DFT results

1. rock-salt SrS: HSE06@PBE computed direct band gap 3.985 eV; vs measured: smallest direct gap 4.83 eV (NaCl type, single crystal, 2 K, direct gap at X point)
2. S3 Se1 Y4 (No. 221): PET-OMAD-S (machine-learned potential) volume per atom 21.0 Å³ per atom
3. LiAg2Si (Fm-3m): DFT (r2SCAN) volume per atom 15.2 Å³ per atom
4. Ca2 N2 Zn1 (No. 139), +0.8% equibiaxial strain in (001): DFT (PBEsol) cell length a 3.578 angstrom, c-axis length 12.43 angstrom, crystal density 3.623 g/cm^3, ⟨d$_{NN}$⟩ 2.039 angstrom, shortest bond length from Zn to its first coordination sphere 1.823 angstrom, distance from zinc to the furthest atom in its first coordination sphere 1.823 angstrom; vs measured: unstrained Ca2 N2 Zn1 (I4/mmm): a = 3.583, c = 12.658 Å (powder X-ray diffraction)
5. Mo1 N4 Nb3 (No. 187): DFT (PBEsol) density of states within about 0.2 eV of the Fermi energy 0.275 states/eV per atom, VRH shear modulus G 182.3 GPa, Hill-averaged Young's modulus 465.6 GPa, stiffness matrix element C11 614.5 GPa, stiffness matrix element C12 231.0 GPa, stiffness matrix element C13 201.5 GPa
6. zinc-blende ZnSe, at 1 gigapascals: DFT (PBEsol) Poisson's ratio (Voigt–Reuss–Hill average) 0.321, polycrystalline longitudinal sound velocity 4.464 km/s, transverse elastic wave velocity in the polycrystal 2.294 km/s, θ$_D$ from the mean sound velocity 273.1 K; vs measured: ZnSe (F-43m) at ambient pressure: Poisson's ratio 0.29, longitudinal speed of sound 4.27 km/s (298 K), transverse speed of sound 2.46 km/s, Debye temperature 273 K
7. Pb4TeSe3 (Pm-3m): DFT (LDA) VRH shear modulus G 30.82 GPa, Hill-averaged Young's modulus 78.54 GPa, highest Γ-point phonon frequency of the simulation cell 116.3 cm-1, E$_{mix}$ (ref. PbSe and PbTe, both Fm$\bar{3}$m) 27.42 meV atom⁻¹, Poisson's ratio (Voigt–Reuss–Hill average) 0.274, polycrystalline longitudinal sound velocity 3.401 km/s
8. HfPtSi (F-43m), +1.5% biaxial strain in the (111) plane: vdW-DF-cx volume per atom 18.9 Å³ per atom; vs measured: unstrained HfPtSi (Pnma): volume 15.91 Å³/atom (diffraction)
9. cubic NbC: DFT (r2SCAN) volume per atom 11.3 Å³ per atom; vs measured: volume 11.16 Å³/atom (diffraction)
10. C1 S3 Zn1 (No. 167): DFT (r2SCAN) volume per atom 17.2 Å³ per atom
11. Ca2AsCl (R-3m): PBEsol+D3 volume per atom 25.0 Å³ per atom
12. luzonite-type AlGa$_3$As$_4$: hybrid DFT (HSE06) computed energy gap 1.70 eV; vs measured: Ga0.75Al0.25As (alloy, F-43m): band gap 1.81 eV (film, 300 K, direct, reflectivity)
13. KTiS2 (P-3m1): PET-MAD-S 1.6 (machine-learned potential) heat of formation -1.59 eV per atom
14. zincblende MgSe: DFT (PBE) total energy with respect to the NaCl-type structure -15.28 meV atom⁻¹
15. K7 Li1 S4 (No. 215): PET-OMAD-S (machine-learned potential) heat of formation -1.05 eV per atom
16. rock-salt SrSe (No. 225), +1.5% equibiaxial strain in (001): GW (G₀W₀@PBE) computed direct band gap 4.168 eV; vs measured: unstrained SrSe (NaCl structure, Fm-3m): smallest direct gap 4.47 eV (2 K, at X)
17. zinc-blende AlAs (F-43m), +1.5% biaxial strain in the (110) plane: CHGNet 0.3.0 (machine-learned potential) strain energy E$_s$ 1.451 meV atom⁻¹, mean in-plane normal stress in the tension-positive convention 0.673 GPa
18. hcp Os: SevenNet-0 (machine-learned potential) volume per atom 14.4 Å³ per atom; vs measured: volume 13.98 Å³/atom (diffraction)
19. MoB (P-6m2), on the lattice of MoC: DFT (LDA) computed energy gap 0.00 eV; vs measured: unstrained MoB (β, Cmcm): band gap 0 eV (metallic, no gap)
20. Mg3Sb2 (P-3m1): DFT (PBEsol) VRH shear modulus G 19.26 GPa, Hill-averaged Young's modulus 50.60 GPa, stiffness matrix element C11 75.87 GPa, stiffness matrix element C12 39.57 GPa, stiffness matrix element C13 24.06 GPa, stiffness matrix element C33 81.61 GPa; vs measured: shear modulus 15.7 GPa (resonant ultrasound spectroscopy), Young's modulus 41 GPa (approximate value)
21. ReAl2 (P63/mmc): DFT (r2SCAN) heat of formation 0.23 eV per atom
22. Cu1 Ir1 (No. 59): DFT (r2SCAN) lowest zone-center optical phonon frequency (negative if imaginary) 96.26 cm-1
23. B1 TiC: DFT (PBE) volume per atom 10.2 Å³ per atom; vs measured: volume 10.13 Å³/atom (diffraction)
24. Ge1 Ir1 Ru1 V1 (No. 99): MACE-MPA-0 (machine-learned potential) VRH shear modulus G 68.36 GPa, Hill-averaged Young's modulus 186.7 GPa, stiffness matrix element C11 351.1 GPa, stiffness matrix element C12 141.7 GPa, stiffness matrix element C13 194.2 GPa, stiffness matrix element C33 326.9 GPa